Computed values

1. Cu2AsCl (P-6m2), at 6 GPa: PBE+D3(BJ) cell volume per atom 17.6 Å3/atom
2. LuLaRu6Si4 (P6/mmm), at 1.5 GPa: PBE cell volume per atom 16.4 Å3/atom
3. Co3NiSi8 (C2/m): PET-OMat-S (machine-learned potential) cell volume per atom 12.8 Å3/atom
4. GaNbO4 (Cmmm): PBEsol cell volume per atom 10.9 Å3/atom; vs lab value: GaNbO4 (C2): volume 12.59 Å³/atom (diffraction)
5. ordered Ta0.5Nb0.5WSe4 (Pmm2): GFN1-xTB (tight binding) cell volume per atom 18.5 Å3/atom
6. YGaAlN3 (Cm), uniaxial strain ε = +1.5% along [100]: PBE cell volume per atom 13.1 Å3/atom
7. rock-salt InN: PBEsol cell volume per atom 12.6 Å3/atom; vs lab value: InN (P63mc): volume 15.39 Å³/atom (diffraction)
8. Na2ThN2 (P-3), at 6 GPa: PET-OMat-S (machine-learned potential) cell volume per atom 15.0 Å3/atom
9. PdIn2Zn (Pmm2): MACE-MPA-0 (machine-learned potential) cell volume per atom 19.3 Å3/atom
10. Co3PdSi4 (R3): GFN1-xTB (tight binding) cell volume per atom 12.3 Å3/atom
11. GeSi2O6 (C222), +2.4% isotropic strain within the (100) plane: r2SCAN cell volume per atom 14.8 Å3/atom
12. nantokite (CuCl), uniaxial strain ε = +2% along [001]: PBEsol cell volume per atom 18.6 Å3/atom; vs lab value: unstrained CuCl (F-43m): volume 19.90 Å³/atom (diffraction)
13. CuAu-ordered In0.5Ga0.5P (P-4m2), +1% isotropic strain within the (001) plane: PET-OMat-S (machine-learned potential) cell volume per atom 23.8 Å3/atom
14. Li2NbBiO6 (R3), +4.5% isotropic strain within the (0001) plane: PBEsol cell volume per atom 12.7 Å3/atom
15. In2Al2S5O (C2), uniaxial strain ε = -2% along [100]: r2SCAN cell volume per atom 17.8 Å3/atom
16. wurtzite InSb, -0.5% isotropic strain within the (0001) plane: PET-OMAD-S+D3(BJ) (machine-learned potential) cell volume per atom 33.1 Å3/atom; vs lab value: unstrained InSb (F-43m): volume 33.85 Å³/atom (diffraction)
17. ScTaO4 (Cmc21), +3% uniaxial strain along [010]: PBEsol cell volume per atom 12.7 Å3/atom
18. GeO2 (I4_1/amd): LDA cell volume per atom 10.1 Å3/atom; vs lab value: GeO2 (P42/mnm): volume 9.26 Å³/atom (diffraction)
19. L10 PtPd (P4/mmm): PET-OMAD-S (machine-learned potential) cell volume per atom 14.7 Å3/atom
20. CuBiOTe (P4/nmm), +3% uniaxial strain along [001]: PET-OMAD-S (machine-learned potential) cell volume per atom 19.4 Å3/atom
21. Si6Ge3CSn2 (P1): PET-MAD-S 1.6 (machine-learned potential) cell volume per atom 20.7 Å3/atom
22. AgIn (P-6m2), -2% isotropic strain within the (11-20) plane: PBE cell volume per atom 21.3 Å3/atom
23. HfTi2VO8 (P-4m2): r2SCAN cell volume per atom 11.8 Å3/atom
24. high quartz (SiO2): WC cell volume per atom 13.7 Å3/atom; vs lab value: volume 13.23 Å³/atom (diffraction)